{"formula": "silver indium sulfide", "sg": "C2/m, #12", "xc": "PET-MAD-S 1.6+D3(BJ) (machine-learned potential)", "volume per atom [Å³/atom]": 24, "experiment": "AgInS2 (R-3m): volume = 19.76 Å³/atom (diffraction)"}
{"formula": "MnCr2S4", "sg": "P-1", "case": "on the lattice of MnCr2Se4", "xc": "DFT-HSE06", "remark": "doubtful", "calculated band gap [eV]": 2.2}
{"formula": "AlIn4P5", "sg": "Imm2, #44", "case": "fixed In4AlAs5 cell", "xc": "mBJ", "calculated direct band gap [eV]": 1.295, "experiment": "Al0.2In0.8P (P63mc): band gap = 1.8 eV (nanostructure, 300 K, broad cathodoluminescence peak assigned to the shell)"}
{"formula": "Zn2BaP2", "sg": "P-3m1, #164", "case": "fixed SrZn2P2 cell", "xc": "DFT (LDA)", "remark": "doubtful: the gap is so narrow that the bands may be inverted", "average electron effective mass [m_0]": 0.26}
{"formula": "PdPtCo2Si2", "sg": "P4mm, #99", "case": "[110] axis strained uniaxially by +2.25%", "xc": "vdW-DF-cx", "mean density of states in a window of roughly ±0.2 eV centred on EF [states/eV per atom]": 0.787, "elastic strain energy [meV per atom]": 4.434, "tension-positive uniaxial stress [GPa]": 4.879}
{"formula": "Lu2SiSe", "sg": "R-3m", "xc": "PET-OMAD-S (machine-learned potential)", "remark": "without LO-TO splitting", "highest phonon wavenumber at q = 0 (without LO–TO splitting) [cm^-1]": 296}
{"formula": "CdAsP", "sg": "I2_12_12_1, #24", "xc": "DFT-r2SCAN", "volume per atom [Å³/atom]": 24}
{"formula": "In4NPAs2", "sg": "R3m", "case": "-2% uniaxial strain along [1-100]", "xc": "DFT-r2SCAN", "lowest zone-center optical phonon frequency (negative if imaginary) [cm^-1]": 34.56}
{"formula": "La3GaO", "sg": "Pm-3m", "case": "on the lattice of La3AlO", "xc": "DFT-r2SCAN", "calculated band gap [eV]": 0.0}
{"formula": "InY2", "sg": "P6_3/mmc, #194", "case": "[1-100] axis strained uniaxially by +2.4%", "xc": "PET-OMat-S (machine-learned potential)", "volume per atom [Å³/atom]": 29, "experiment": "unstrained InY2 (P63/mmc): volume = 28.26 Å³/atom (diffraction)"}
{"formula": "Mo6NbTa", "sg": "P4/mmm, #123", "case": "(100) in-plane biaxial strain of +2%", "xc": "PET-MAD-S 1.6 (machine-learned potential)", "volume per atom [Å³/atom]": 17}
{"formula": "MoCs2F5", "sg": "P4/mmm, #123", "case": "(001) in-plane biaxial strain of +1.5%", "xc": "PBEsol+DMFT", "remark": "not the ground state", "largest paramagnetic-state d-shell local moment at long times [Bohr magnetons]": 2.853, "maximum instantaneous local moment of a d shell [Bohr magnetons]": 2.950}
{"formula": "Hg3ZnS3Se", "sg": "R3m, #160", "xc": "DFT-PBEsol", "bulk modulus B0 [GPa]": 60}
{"formula": "Al4GaSb5", "sg": "Cm, #8", "xc": "DFT-r2SCAN", "average electron effective mass [m_0]": 0.22}
{"formula": "AlBAs2", "sg": "P-4m2, #115", "case": "(100) plane strained biaxially by -3%, remaining dimensions unchanged", "xc": "HSE12s", "calculated band gap [eV]": 0.8}
{"formula": "In3BAs3Sb", "sg": "Pm, #6", "xc": "PET-MAD-S 1.6 (machine-learned potential)", "bulk modulus B0 [GPa]": 57}
{"formula": "CoFeMn2Ba2P4", "sg": "C222, #21", "case": "P = 6 GPa", "xc": "HSEsol+SOC", "mean density of states in a window of roughly ±0.2 eV centred on EF [states/eV per atom]": 0.383}
{"formula": "InHgPTe", "sg": "R3m, #160", "case": "(10-10) in-plane biaxial strain of +3%", "xc": "PET-MAD-S 1.6 (machine-learned potential)", "elastic strain energy [meV per atom]": 15.62, "average in-plane stress (σxx + σyy)/2 (tensile > 0) [GPa]": 2.683}
{"formula": "Cd2Mg4TeSe5", "sg": "P1, #1", "case": "[001] axis strained uniaxially by +2%", "xc": "MACE-MPA-0 (machine-learned potential)", "elastic strain energy [meV per atom]": 1.597, "tension-positive uniaxial stress [GPa]": 0.888}
{"formula": "PbSnGe4S2Te4", "sg": "Cm, #8", "xc": "DFT-PBEsol", "bulk modulus B0 [GPa]": 43}
{"formula": "AlInO3", "sg": "R3m, #160", "case": "(11-20) in-plane biaxial strain of -2.4%", "xc": "DFT-r2SCAN", "elastic strain energy [meV per atom]": 13.24, "average in-plane stress (σxx + σyy)/2 (tensile > 0) [GPa]": -7.746}
{"formula": "Cu4Ca2Te3Se", "sg": "Cm, #8", "xc": "SevenNet-l3i5+D3(BJ) (machine-learned potential)", "remark": "without LO-TO splitting", "highest phonon wavenumber at q = 0 (without LO–TO splitting) [cm^-1]": 209}
{"formula": "Pt2Hf2Se7Te", "sg": "P3m1, #156", "xc": "HISS+SOC", "calculated band gap [eV]": 0.4}
{"formula": "CrSrF6", "sg": "R-3, #148", "xc": "DFT-r2SCAN", "remark": "without LO-TO splitting", "highest phonon wavenumber at q = 0 (without LO–TO splitting) [cm^-1]": 618}